DFT results

Crystal  Space group  Method  Theoretical band gap [eV]  expt.
delafossite AgRhO2  R-3m  DFT-r2SCAN  0.9  band gap 1.7 eV (powder, diffuse reflectance)